{"formula": "BiMnK", "sg": "P4/nmm, #129", "xc": "DFT (PBEsol)", "incompressibility [GPa]": 22}
{"formula": "moly disulfide", "case": "2D form, -1.6% biaxial strain in its plane", "xc": "DFT (PBEsol)", "calculated band-gap energy [eV]": 1.86}
{"formula": "MoNbSe₃Te", "sg": "P3m1, #156", "xc": "rev-vdW-DF2", "E_form [eV per atom]": -0.63}
{"formula": "In2PSb", "sg": "P3m1", "xc": "MACE-MPA-0 (machine-learned potential)", "incompressibility [GPa]": 50}
{"formula": "disilicon trioxide", "sg": "Cmcm, #63", "xc": "r2SCAN+rVV10", "calculated band-gap energy [eV]": 0.92}
{"formula": "fluorite hafnium(IV) oxide", "xc": "DFT (r2SCAN)", "remark": "doubtful: it includes the strain energy of another functional's geometry", "total energy with respect to the Pca21 structure [meV atom⁻¹]": 55.30}
{"formula": "PbHgS2", "sg": "P-4m2", "xc": "DFT (r2SCAN)", "frequency of the lowest Γ-point optical mode (negative values denote imaginary frequencies) [cm⁻¹]": 14.37}
{"formula": "BiPb₆Na₂SbO₁₂", "sg": "R-3, #148", "xc": "SevenNet-l3i5 (machine-learned potential)", "modulus of rigidity (Hill average) [GPa]": 21.57, "Young's modulus (Voigt–Reuss–Hill average) [GPa]": 58.41, "single-crystal elastic constant C11 [GPa]": 88.10, "single-crystal elastic constant C12 [GPa]": 58.05, "single-crystal elastic constant C13 [GPa]": 41.61, "single-crystal elastic constant C33 [GPa]": 147.7}
{"formula": "Cu2SnBi", "sg": "P-6m2", "xc": "DFT (PBE)", "a-axis length [angstrom]": 4.313, "cell parameter along the c axis [angstrom]": 5.157, "crystallographic density Dx [g/cc]": 9.089, "average distance from each atom to its closest neighbor [angstrom]": 2.656}
{"formula": "K₂Ca₂AsBi", "sg": "P4mm, #99", "xc": "LAK", "modulus of rigidity (Hill average) [GPa]": 11.93, "Young's modulus (Voigt–Reuss–Hill average) [GPa]": 30.39, "single-crystal elastic constant C11 [GPa]": 47.18, "single-crystal elastic constant C12 [GPa]": 5.10, "single-crystal elastic constant C13 [GPa]": 14.29}
{"formula": "ZrTiSe4", "sg": "P2/m", "xc": "r2SCAN+D3(BJ)", "a-axis length [angstrom]": 6.083, "lattice constant b [angstrom]": 3.670, "cell parameter along the c axis [angstrom]": 6.361, "crystallographic density Dx [g/cc]": 5.320, "average distance from each atom to its closest neighbor [angstrom]": 2.590, "cell angle beta (conventional cell) [degrees]": 90.05}
{"formula": "Zr₂Hf₃CN₄", "sg": "R3m, #160", "case": "+2% biaxial strain in the (10-10) plane, other dimensions held", "xc": "DFT (PBE)", "calculated band-gap energy [eV]": 0.00}
{"formula": "disodium carbonate", "sg": "C2/m, #12", "case": "-1.5% biaxial strain in the (001) plane", "xc": "DFT (LDA)", "electron band mass [m_0]": 0.62}
{"formula": "bismuth tellurium chloride", "sg": "P6₃mc, #186", "xc": "PBE+D3(BJ)", "remark": "doubtful", "ε(0)": 24.0}
{"formula": "ordered YIn₀.₅Ga₀.₅S₃", "sg": "P-6m2, #187", "case": "at 16 GPa", "xc": "DFT (LDA)", "calculated band-gap energy [eV]": 0.42}
{"formula": "ordered CdS₀.₅Te₀.₅", "sg": "P3m1, #156", "case": "+1% biaxial strain in the (0001) plane", "xc": "B3LYP", "calculated min. direct gap [eV]": 1.141}
{"formula": "PdCs₂I₆", "sg": "I4/mmm, #139", "case": "+1% biaxial strain in the (001) plane", "xc": "DFT (PBEsol)", "a-axis length [angstrom]": 8.954, "cell parameter along the c axis [angstrom]": 8.952, "crystallographic density Dx [g/cc]": 5.246, "average distance from each atom to its closest neighbor [angstrom]": 2.975, "shortest I–X distance (X in the first shell) [angstrom]": 2.633, "d_max from I to its first coordination shell [angstrom]": 3.029, "experiment": "unstrained PdCs2I6 (I4/mmm): a = 8.987, c = 9.24 Å (single crystal, single-crystal X-ray diffraction)"}
{"formula": "NiPt₂Fe", "sg": "P4/mmm, #123", "xc": "DFT (PBE)", "magnetic moment [μ_B/atom]": 1.21}
{"formula": "ordered W₀.₂₅Mo₀.₇₅S₀.₇₅Te₁.₂₅", "sg": "Cm, #8", "case": "+2.4% shear strain between [010] and [001]", "xc": "rVV10", "electron band mass [m_0]": 0.64}
{"formula": "paraelectric LiNbO3", "sg": "R-3c", "case": "+3% uniaxial strain along [1-100]", "xc": "DFT (PBEsol)", "mean transverse normal strain [%]": -0.715}
{"formula": "defect stannite zinc indium selenide", "xc": "PBE+D3(BJ)", "calculated band-gap energy [eV]": 0.82, "experiment": "ZnIn2Se4 (I-42m): band gap = 2.0 eV (film, 295 K, optical absorption)"}
{"formula": "PdCoFe₂", "sg": "P4/mmm, #123", "case": "-1.2% uniaxial strain along [001]", "xc": "SevenNet-l3i5 (machine-learned potential)", "remark": "doubtful: it relaxed to a cell whose proportions differ from the given one's by over 8%", "energy difference ΔE with respect to the unstrained lattice [meV atom⁻¹]": 0.500, "uniaxial stress (tension positive) [GPa]": -0.989}
{"formula": "hcp palladium", "xc": "DFT (PBE)", "incompressibility [GPa]": 165, "experiment": "Pd (phase not stated): bulk modulus = 192.4 GPa (single crystal, 180 K, from cubic single-crystal elastic constants)"}
{"formula": "ordered Sb₂As₃Ga₀.₅Al₀.₅", "sg": "P3m1, #156", "xc": "DFT (PBEsol)", "E_form [eV per atom]": 0.06}
{"formula": "SnMnO₄", "sg": "Cmmm, #65", "xc": "hybrid DFT (HSE06)", "magnetic moment [μ_B/atom]": 0.50}
{"formula": "Ta2Ru2IrCo3", "sg": "C2/m", "case": "+1.5% biaxial strain in the (001) plane", "xc": "DFT (PBEsol)", "mean atomic volume [Å3/atom]": 13.5}
{"formula": "Cu₇Ag₂Pt₃", "sg": "P-4m2, #115", "xc": "AM05", "density of states N(E) averaged over approximately EF ± 0.4 eV [states/eV per atom]": 0.399}
{"formula": "SnVSe₄", "case": "2D form, +1% uniaxial strain along a shortest lattice vector", "xc": "DFT (PBE)", "magnetic moment [μ_B/atom]": 0.14}
{"formula": "GeSi₅C₆", "sg": "P3m1, #156", "case": "on the lattice of SnSi5C6", "xc": "DFT (PBEsol)", "electron band mass [m_0]": 0.45}
{"formula": "CdPb2CuO4", "sg": "Pmm2", "case": "at 6 GPa", "xc": "r2SCAN+rVV10", "calculated band-gap energy [eV]": 0.00}
{"formula": "ordered Ge₀.₅Si₂.₅N₄", "sg": "I-4, #82", "case": "+2.25% biaxial strain in the (100) plane", "xc": "DFT (PBE)", "energy difference ΔE with respect to the unstrained lattice [meV atom⁻¹]": 10.90, "average in-plane normal stress (+ tensile, − compressive) [GPa]": 7.862}
{"formula": "zinc telluride", "case": "+1.5% biaxial strain in the (001) plane", "xc": "MACE-MPA-0 (machine-learned potential)", "energy difference ΔE with respect to the unstrained lattice [meV atom⁻¹]": 2.237, "average in-plane normal stress (+ tensile, − compressive) [GPa]": 0.790}